Simulation summary

Task: estimate the r2SCAN+rVV10 result for KGaCl$_{4}$ in No. 62.
Answer: volume per atom 28.3 Å³ per atom
Experimentally, KGaCl4 (P21/c) has a volume of 29.23 Å³/atom (297 K, diffraction).

Q: What does r2SCAN+rVV10 give for Ba$_{2}$Ca$_{2}$Rh in No. 12?
A: The volume per atom is 42.2 Å³ per atom.

Task: estimate the r2SCAN result for Co$_{2}$Rh$_{2}$Ir$_{3}$ in No. 12.
Answer: volume per atom 13.2 Å³ per atom

Q: What does r2SCAN+rVV10 give for C$_{13}$H$_{13}$BrN$_{2}$O$_{4}$ in No. 2?
A: The volume per atom is 9.5 Å³ per atom.

Task: estimate the r2SCAN result for YPd$_{6}$Au$_{5}$ in No. 65.
Answer: volume per atom 16.8 Å³ per atom

Task: estimate the r2SCAN result for Ta$_{4}$Nb$_{2}$Au$_{3}$C$_{3}$ in No. 15.
Answer: volume per atom 14.8 Å³ per atom

Task: estimate the r2SCAN+rVV10 result for K$_{5}$Sb$_{2}$As$_{2}$ in No. 12.
Answer: volume per atom 34.9 Å³ per atom

Q: What does r2SCAN+rVV10 give for Mg(N$_{3}$)$_{2}$·6H$_{2}$O in No. 69?
A: The volume per atom is 9.3 Å³ per atom.